Computed values

CaN6 (Fddd), As substituting for N (2-fold site), 1 in 36 by DFT-HSE06 → calculated widest gap near the Fermi level 3.580 eV, calculated gap between filled and empty levels 3.580 eV
Ti4CO5 (P-1), neutral Vac(O) (site 3 of 3), 30-atom cell by DFT-r2SCAN → density of states within about 0.4 eV of the Fermi level 0.368 states/eV per atom
GaAl2B2N5 (Imm2), (010) surface plane, 7.1 Å film by DFT-PBEsol → electron affinity 2.5 eV
Nb6Mo5Ge (niobium molybdenum germanide) (C2/m), W(Mo) (site 3 of 3), 1 in 10 by HISS → density of states within about 0.4 eV of the Fermi level 0.453 states/eV per atom
intermetallic Ca2Zn3Al (P6_3/mmc), (10-10) surface plane, 14.5 Å film by DFT-HSE06 (remark: doubtful) → density of states within about 0.2 eV of the Fermi level 0.281 states/eV per atom
intermetallic Zr2InAl (I-4m2), Ti(Zr) (site 1 of 2), 1 in 18 by DFT-HSE06 → density of states within about 0.4 eV of the Fermi level 0.386 states/eV per atom
intermetallic PdNi5 (P-3m1), (10-10) surface plane, 8.8 Å film by DFT-PBEsol → surface energy 2.3 J/m²
intermetallic Ta3Mo5 (I4mm), neutral Mo(Ta) (next to 10 Mo and 4 Ta), 32-atom cell, Mo-rich by DFT-r2SCAN → formation energy -0.4 eV
Ca2CoC (calcium cobalt carbide) (I-42d), Ba(Ca), 1 in 12 by DFT-HSE06 → substitution energy 0.5 eV
Sc2Rh5GaB2 (scandium rhodium gallium boride) (P4/mbm) by DFT-PBEsol → density of states within about 0.4 eV of the Fermi level 0.302 states/eV per atom
intermetallic Cu4ZnAl (C2/m), Ga(Zn), 1 in 6 by DFT-PBEsol → substitution energy -0.1 eV
PdAuSnSb (palladium gold tin antimonide), (11-20)-oriented slab, about 8 Å thick by DFT-PBEsol → density of states within about 0.2 eV of the Fermi level 0.453 states/eV per atom
MgVO3 (Cmcm), Na substituting for Mg, 1 in 6 by mBEEF → net spin moment of the cell 5 μB, largest spin moment on one atom 1.010 μB
intermetallic WAl12 (Im-3), Zr(Al), 1 in 24 by DFT-r2SCAN → lattice constant a 7.586 Å, mean distance from the doped site to its 11 nearest neighbours 2.890 Å, change in volume per atom 1.881 %
delta′-NbN (P63/mmc), Cu substituting for Nb, 1 in 18 by DFT-PBEsol → density of states within about 0.4 eV of the Fermi level 0.264 states/eV per atom
AuSn3Sb (gold tin antimonide) (P2_1/c), (010) surface plane, 8.9 Å film by rev-vdW-DF2 (remark: doubtful: it includes the strain energy of another functional's geometry) → surface energy 0.5 J/m²
intermetallic VRu2Zn (Fm-3m) by DFT-r2SCAN → density of states within about 0.2 eV of the Fermi level 0.830 states/eV per atom, mean Fermi velocity 3.469 10⁵ m/s
PtPd4InGe (platinum palladium indium germanide) (P4/mmm) by r2SCAN+rVV10 → density of states within about 0.4 eV of the Fermi level 0.437 states/eV per atom
Ta7Mo (Pmmm), neutral Ta-on-Mo antisite, 32-atom cell, Mo-rich by DFT-PBEsol → formation energy 0.5 eV
Zn5S3Se2 (C2) by optPBE-vdW → volume 22 Å³ per atom
VPt2Se4Te2 (C2/m), neutral vanadium-on-Te antisite, 27-atom cell by r2SCAN+D3(BJ)-ATM → density of states within about 0.4 eV of the Fermi level 0.399 states/eV per atom, spin polarisation near the Fermi level 47.52 %, net spin moment of the cell 7.33 μB, largest spin moment on one atom 2.060 μB
CdI2 (C2/m) by PET-OMAD-S+D3(BJ) (machine-learned potential) → volume 32 Å³ per atom [observed: CdI2 (P3m1): volume 35.47 Å³/atom (diffraction)]
YNi4Sb2 (yttrium nickel antimonide) (P4_2/mnm), (001) surface plane, 10.0 Å film by PBEsol+DMFT → largest lasting moment of a d shell in the paramagnet 0.259 μB, largest instantaneous moment of a d shell 0.992 μB, mass enhancement of the quasiparticles 1.768
Sc6AgTe2 (scandium silver telluride) (P-62m), (10-10) surface plane, 13.5 Å film by DFT-PBEsol → calculated band gap 0.0 eV
Pt5SSe9 (P3m1), neutral Vac(Se) (site 7 of 9), 45-atom cell by HSE06+D3(BJ) → density of states within about 0.4 eV of the Fermi level 0.179 states/eV per atom
AgTl2CrCl6 (silver thallium chromium chloride) (C2/m), (010) surface plane, 13.8 Å film by DFT-PBEsol → net magnetic moment 0.3 μB per atom
PdTaF6 (palladium tantalum fluoride) (C2/m) by DFT (LDA) (remark: doubtful: the average over energy may be far from the value at the Fermi level itself, and can even change the other way) → density of states within about 0.2 eV of the Fermi level 0.682 states/eV per atom
intermetallic Zr3Co2PtAl3 (P-62m), (10-10) surface plane, 12.0 Å film by MACE-MPA-0 (machine-learned potential) → surface energy 2.0 J/m²
In6GaSb7 (C2/m), Zn substituting for In (site 1 of 3), 1 in 18 by DFT (LDA) (remark: doubtful: it includes the strain energy of another functional's geometry) → substitution energy 0.5 eV
AuCoF6 (gold cobalt fluoride) (P-1), two-dimensional (2D) nanosheet, 2 layers by rMS-RPBEl → ionization potential 8.2 eV
KNa2Cu3P2 (potassium sodium copper phosphide) (R-3m), Zn(Cu), 1 in 12 by r2SCAN+rVV10 → calculated widest gap near the Fermi level 0.552 eV, calculated gap between filled and empty levels 0.000 eV
intermetallic Sr6RhGa2 (P31m), neutral Vac(Ga), 27-atom cell, from the pure elements by DFT-HSE06 (remark: doubtful: it includes the strain energy of another functional's geometry) → formation energy 1.1 eV